Simulation summary

- WRuO4 (tungsten ruthenium oxide) (space group P-421m, no. 113): PBEsol formation energy -1.67 eV per atom
- CsCl-type RuZr: SevenNet-l3i5 (machine-learned potential) formation energy -0.66 eV per atom; vs expt.: formation enthalpy = -137 kJ/mol, or -0.712 eV/atom (calorimetry)
- GaAlN2 (gallium aluminum nitride) (space group P3m1, no. 156): PET-OMAD-S (machine-learned potential) formation energy -1.05 eV per atom
- Ba2TiSnO6 (barium titanium tin oxide) (space group P4/mmm, no. 123): LDA (remark: doubtful: it includes the strain energy of another functional's geometry) formation energy -3.05 eV per atom
- Sn3GeTe2S2Se4, free-standing 2D crystal: PET-OMat-S (machine-learned potential) formation energy -0.21 eV per atom
- CuSnO2 (space group P4mm): LDA formation energy -0.92 eV per atom
- aragonite-type lead carbonate: SCAN (remark: doubtful: it includes the strain energy of another functional's geometry) formation energy -1.54 eV per atom; vs expt.: formation enthalpy = -699.1 kJ/mol (orthorhombic, 298 K)
- Ga4TaNb3O16 (gallium tantalum niobium oxide) (space group I-42m, no. 121): PBE (remark: doubtful: it includes the strain energy of another functional's geometry) formation energy -2.26 eV per atom